{"formula": "ordered ZnSe0.8Te0.2", "sg": "R3m", "case": "(11-20) slab, 4.0 Å slab", "xc": "GGA-PBEsol", "E_vac − E_CBM [eV]": 2.9}
{"formula": "rock-salt scandium(III) nitride", "sg": "Fm-3m", "case": "neutral Sc vacancy (VSc), 32 atoms/cell", "xc": "r²SCAN", "mean outward NN displacement Δr around the defect [Å]": 0.128, "max. displacement of host atoms [Å]": 0.128}
{"formula": "gray tin (elemental tin)", "experiment": "band gap = 0 eV (at an unstated temperature)", "xc": "PBEsol+D3", "calculated bandgap energy [eV]": 0.0}
{"formula": "Nb4C5", "sg": "I4/m", "xc": "PET-OMAD-S (machine-learned potential)", "atomic volume [A^3/atom]": 12}